Calculated properties

* In2HfSiO7 (space group Cm): GW (G0W0@HSE06) computed smallest direct gap 5.237 eV
* C6H6N4O2 (space group P-1), at 2 GPa: TASK computed smallest direct gap 2.927 eV
* GaAl2B2Sb5 (space group R3m): HSE06 hybrid DFT computed smallest direct gap 0.169 eV
* Cd4HgS4Te (space group Cm): r2SCAN meta-GGA computed smallest direct gap 0.548 eV
* C12H4Cl4S4 (space group P2_1/c), at 1 GPa: HSE06+D3(BJ) computed smallest direct gap 3.210 eV
* SnSi4O9 (space group C2), at 1.5 GPa: r2SCAN0 computed smallest direct gap 5.401 eV
* stannite-type silver zinc tin sulfide, at 3 GPa: r2SCAN0 computed smallest direct gap 2.385 eV
* Cu4Hf2Te5S (space group Cm): r2SCAN0 computed smallest direct gap 1.806 eV
* C3H6N8 (space group P-1): HSE06+D3(BJ) computed smallest direct gap 5.335 eV
* lithium bismuth oxide (Li3BiO4) (space group I-43m), on the lattice of Li3NbO4: GW (G0W0@r2SCAN) computed smallest direct gap 3.900 eV
* scandium oxyiodide (ScOI) (space group C2/m), -2% biaxial strain in the (100) plane: r2SCAN+rVV10 computed smallest direct gap 2.523 eV
* titanium platinum nickel germanide (Ti5Pt3Ni2Ge5) (space group C2), at 15 GPa: evGW@r2SCAN computed smallest direct gap 1.239 eV
* barium sulfide (BaS) (space group P6_3mc): DD-RSH-CAM computed smallest direct gap 4.383 eV [measured: BaS (phase not stated): smallest direct gap 3.94 eV (2 K, at X)]
* lithium magnesium zinc fluoride (Li2MgZnF6) (space group P4/mmm): r2SCAN+D3(BJ) computed smallest direct gap 6.313 eV
* SrCaNI (space group R-3m): HSE06 hybrid DFT computed smallest direct gap 3.193 eV, shear modulus (Hill average) 29.79 GPa, Young's modulus (Hill average) 74.36 GPa, elastic constant C11 97.84 GPa, elastic constant C12 34.58 GPa, elastic constant C13 22.09 GPa
* ordered Sn0.5Ge0.5Se (space group Pm), +1.5% uniaxial strain along [010], other dimensions held: r2SCAN+rVV10 computed smallest direct gap 1.148 eV
* Si2HCl5 (space group P21/c), +3.6% uniaxial strain along [001], other dimensions held: HSE06+D3 computed smallest direct gap 6.216 eV
* copper niobium oxide (CuNbO3) (space group P2_1/c), -0.8% biaxial strain in the (100) plane: HSE06 hybrid DFT computed smallest direct gap 2.023 eV, median energy of the optical transitions 6.009 eV [measured: unstrained CuNbO3 (C2/m): smallest direct gap 2.09 eV (powder, diffuse reflectance)]
* copper germanium selenide (Cu2GeSe3) (space group Cc), +1% uniaxial strain along [100], other dimensions held: HSE06 hybrid DFT computed smallest direct gap 0.390 eV [measured: unstrained Cu2GeSe3 (Cc): band gap 0.81 eV (300 K, optical absorption edge)]
* cesium silver cadmium selenide (CsAgCdSe2) (space group I-4m2): evGW0@r2SCAN computed smallest direct gap 2.013 eV, median energy of the optical transitions 6.494 eV
* ordered SnS0.75Te0.25 (space group Amm2), on the lattice of Pb4S3Te: HSE06 hybrid DFT computed smallest direct gap 0.303 eV
* InGa7Te3Se5 (space group P3m1), -3% biaxial strain in the (0001) plane: HSE06+D3 computed smallest direct gap 0.957 eV, energy relative to the unstrained cell 17.73 meV/atom, mean in-plane stress, positive in tension -3.476 GPa
* PbTiGeO5 (space group C2/c), at 16 GPa: DFT-LDA computed smallest direct gap 1.560 eV
* Mg3SnSi2O8 (space group C2/m): evGW0@PBEsol computed smallest direct gap 4.330 eV